First-principles data

compound	symmetry	experiment	method	remark	result
monoclinic double perovskite Sr2YbNbO6	-	-	DFT (LDA)	-	formation energy per atom -3.3 eV per atom
C16 Zr2Ni	-	formation enthalpy -93.61 kJ/mol, or -0.3234 eV/atom (298 K, direct synthesis calorimetry)	r2SCAN+rVV10	-	formation energy per atom -0.3 eV per atom
rock-salt PbSe	Fm-3m	band gap 0.26 eV (295 K, optical absorption edge)	SCAN	-	calculated electronic band gap 0.6 eV
Zn2P2S6	#12	a = 5.97 Å (on the paper's own axes)	r2SCAN+D3	-	lattice parameter along the a axis 5.937 Å; b lattice parameter 10.282 Å; c-axis length 6.733 Å; unit-cell angle β 106.99 °
Ti2AlC MAX phase	#194	a = 3.06, c = 13.62 Å (H phase, Cr2AlC type)	optB88-vdW	-	lattice parameter along the a axis 3.068 Å; c-axis length 13.678 Å
LiNb3O8	#14	-	revPBE	of the electrons alone, at long wavelengths	refractive index n 2.31; n_max − n_min 0.136
K2O2	Cmce	-	PBE0	-	calculated electronic band gap 4.7 eV
Gd3Ga5O12	Ia-3d	longitudinal speed of sound 6.4 km/s (garnet, single crystal, 293 K, Hill average of single-crystal constants, adiabatic, ultrasonic pulse), transverse speed of sound 3.529 km/s (garnet, single crystal, 298 K, Hill average of single-crystal constants, adiabatic, ultrasonic pulse), Debye temperature 520 K	vdW-DF2	-	P-wave velocity 5.99 km s⁻¹; transverse speed of sound 3.33 km s⁻¹; θ_Debye 471 K
MgAl2O4 spinel	-	-	r2SCAN+D3	the highest polar mode's	TO phonon frequency at Γ 685 cm⁻¹
half-Heusler ZrCoSb	F-43m	-	r2SCANh	-	calculated electronic band gap 1.7 eV
Heusler Ru2HfSn	-	-	r2SCAN+D4	-	formation energy per atom -0.7 eV per atom
monoclinic CrCl3	-	a = 5.959, b = 10.321, c = 6.114 Å (monoclinic layered, 298 K, single crystal diffraction, on the paper's own axes)	r2SCAN+rVV10	-	lattice parameter along the a axis 5.962 Å; b lattice parameter 10.322 Å; c-axis length 6.082 Å; unit-cell angle β 108.52 °
orthorhombic CaGeO3 perovskite	-	bulk modulus 198 GPa (perovskite, isotropic aggregate)	r2SCAN+D3	-	compression modulus 204 GPa
green phase BaTm2CuO5	-	-	hybrid DFT (HSE06)	-	formation energy per atom -2.9 eV per atom
Na3Li(SO4)2·6H2O	#161	a = 8.44, c = 30.19 Å	RPBE	-	lattice parameter along the a axis 8.772 Å; c-axis length 31.540 Å
BiMg2VO6	#62	-	r2SCAN+D3	-	formation energy per atom -2.5 eV per atom